{"compound": "HfO2", "space_group": "P42/nmc", "method": "PBEsol", "remark": "without LO-TO splitting", "highest zone-center phonon [cm⁻¹]": 674, "expt.": "HfO2 (monoclinic, P21/c): highest zone-centre phonon = 774 cm⁻¹ (highest Raman-active mode, Raman spectroscopy)"}
{"compound": "rhombohedral HgSnSiO", "space_group": "R3m, #160", "method": "PBE", "remark": "without LO-TO splitting", "highest zone-center phonon [cm⁻¹]": 521}
{"compound": "zinc-blende silicon carbide", "system": "-1% biaxial strain in the (111) plane", "method": "PBE", "remark": "without LO-TO splitting", "highest zone-center phonon [cm⁻¹]": 797, "expt.": "unstrained SiC (3C (zinc blende), F-43m): highest zone-centre phonon = 797.5 cm⁻¹ (292 K, FTIR reflectance)"}
{"compound": "SnBrI", "system": "two-dimensional crystal, on the lattice of PbBrI", "method": "MACE-MPA-0 (machine-learned potential)", "remark": "without LO-TO splitting", "highest zone-center phonon [cm⁻¹]": 140}
{"compound": "BaSrHgSb2", "space_group": "P3m1", "method": "PET-OMAD-S (machine-learned potential)", "remark": "without LO-TO splitting", "highest zone-center phonon [cm⁻¹]": 132}
{"compound": "anatase-type zirconium oxide", "system": "-3% biaxial strain in the (110) plane", "method": "LDA", "remark": "without LO-TO splitting", "highest zone-center phonon [cm⁻¹]": 640, "expt.": "unstrained ZrO2 (monoclinic, P21/c): highest zone-centre phonon = 757 cm⁻¹ (highest Raman-active mode, Raman spectroscopy)"}
{"compound": "orthorhombic calcium iodide", "space_group": "Pnnm, #58", "method": "PBEsol", "remark": "without LO-TO splitting", "highest zone-center phonon [cm⁻¹]": 194}
{"compound": "wurtzite magnesium telluride", "system": "+1% biaxial strain in the (0001) plane, other dimensions held", "method": "PBE", "remark": "without LO-TO splitting", "highest zone-center phonon [cm⁻¹]": 247}
{"compound": "hexagonal beryllium", "space_group": "P6₃/mmc, #194", "method": "r2SCAN+rVV10", "remark": "without LO-TO splitting", "highest zone-center phonon [cm⁻¹]": 717}
{"compound": "anatase titania", "method": "PBEsol", "remark": "without LO-TO splitting", "highest zone-center phonon [cm⁻¹]": 618, "expt.": "highest zone-centre phonon = 639 cm⁻¹ (anatase, powder, Raman)"}
{"compound": "orthorhombic Ti₂TaNbRu₄", "space_group": "Pmmm, #47", "method": "PET-MAD-S 1.6 (machine-learned potential)", "remark": "without LO-TO splitting", "highest zone-center phonon [cm⁻¹]": 273}
{"compound": "TiGe", "space_group": "F-43m", "method": "PBE", "remark": "without LO-TO splitting", "highest zone-center phonon [cm⁻¹]": 243}
{"compound": "tellurium-I", "system": "+0.75% biaxial strain in the (0001) plane", "method": "PBEsol+D3", "remark": "without LO-TO splitting", "highest zone-center phonon [cm⁻¹]": 123, "expt.": "unstrained Te (trigonal, P3121): highest zone-centre phonon = 140 cm⁻¹ (300 K, Raman scattering)"}
{"compound": "ScYAl2O6", "space_group": "R32", "method": "PBE", "remark": "without LO-TO splitting", "highest zone-center phonon [cm⁻¹]": 741}
{"compound": "wurtzite InSb", "space_group": "P63mc", "method": "PBE", "remark": "without LO-TO splitting", "highest zone-center phonon [cm⁻¹]": 168, "expt.": "InSb (F-43m): highest zone-centre phonon = 179.5 cm⁻¹ (300 K, THz-TDS and far-FTIR reflectivity)"}
{"compound": "tetragonal zinc tin phosphide", "space_group": "P-4m2, #115", "method": "PET-OMat-S (machine-learned potential)", "remark": "without LO-TO splitting", "highest zone-center phonon [cm⁻¹]": 321}
{"compound": "c-boron nitride", "system": "+3% uniaxial strain along [111]", "method": "PBE+D4", "remark": "without LO-TO splitting", "highest zone-center phonon [cm⁻¹]": 1045, "expt.": "unstrained BN (F-43m): highest zone-centre phonon = 1054 cm⁻¹"}
{"compound": "indium monoselenide", "system": "two-dimensional crystal", "method": "PBE", "remark": "without LO-TO splitting", "highest zone-center phonon [cm⁻¹]": 216}
{"compound": "trigonal NbMoN₂", "space_group": "P-3m1, #164", "method": "SevenNet-l3i5 (machine-learned potential)", "remark": "without LO-TO splitting", "highest zone-center phonon [cm⁻¹]": 431}
{"compound": "hexagonal ZrTaNb₂N₄", "space_group": "P-6m2, #187", "method": "rev-vdW-DF2", "remark": "without LO-TO splitting", "highest zone-center phonon [cm⁻¹]": 641}
{"compound": "orthorhombic PZT 50/50", "space_group": "Pmm2, #25", "method": "SevenNet-0 (machine-learned potential)", "remark": "without LO-TO splitting", "highest zone-center phonon [cm⁻¹]": 714}
{"compound": "rhombohedral Mg₂CdZnO₄", "space_group": "R3m, #160", "method": "SevenNet-l3i5 (machine-learned potential)", "remark": "without LO-TO splitting", "highest zone-center phonon [cm⁻¹]": 572}
{"compound": "monoclinic HfGe₃Si₂N₈", "space_group": "Pm, #6", "method": "MACE-MPA-0 (machine-learned potential)", "remark": "without LO-TO splitting", "highest zone-center phonon [cm⁻¹]": 860}
{"compound": "orthorhombic TiMo", "space_group": "Cmmm, #65", "system": "-2.4% uniaxial strain along [010]", "method": "PBE", "remark": "without LO-TO splitting", "highest zone-center phonon [cm⁻¹]": 231}
{"compound": "MgHfN2", "space_group": "I-42d", "method": "PBEsol", "remark": "without LO-TO splitting", "highest zone-center phonon [cm⁻¹]": 756}
{"compound": "cubic cadmium telluride", "method": "r²SCAN", "remark": "without LO-TO splitting", "highest zone-center phonon [cm⁻¹]": 137, "expt.": "highest zone-centre phonon = 141 cm⁻¹ (Raman scattering)"}
{"compound": "trigonal GaYSb₂", "space_group": "P3m1, #156", "method": "PET-MAD-S 1.6+D3(BJ) (machine-learned potential)", "remark": "without LO-TO splitting", "highest zone-center phonon [cm⁻¹]": 194}
{"compound": "orthorhombic Cd₂Sn₂S₃Te", "space_group": "Pmmm, #47", "method": "PET-OMat-S (machine-learned potential)", "remark": "without LO-TO splitting", "highest zone-center phonon [cm⁻¹]": 216}
{"compound": "rhombohedral TiMoCN", "space_group": "R3m, #160", "method": "SevenNet-0 (machine-learned potential)", "remark": "without LO-TO splitting", "highest zone-center phonon [cm⁻¹]": 517}
{"compound": "trigonal NbTa₂O₆", "space_group": "P-3m1, #164", "system": "+2.4% biaxial strain in the (0001) plane", "method": "r²SCAN", "remark": "without LO-TO splitting", "highest zone-center phonon [cm⁻¹]": 608}
{"compound": "AuPd2", "space_group": "P-3m1", "method": "PET-OMAD-S (machine-learned potential)", "remark": "without LO-TO splitting", "highest zone-center phonon [cm⁻¹]": 196}
{"compound": "trigonal Hf₃Nb₃C₄", "space_group": "P3m1, #156", "method": "MACE-MPA-0 (machine-learned potential)", "remark": "without LO-TO splitting", "highest zone-center phonon [cm⁻¹]": 586}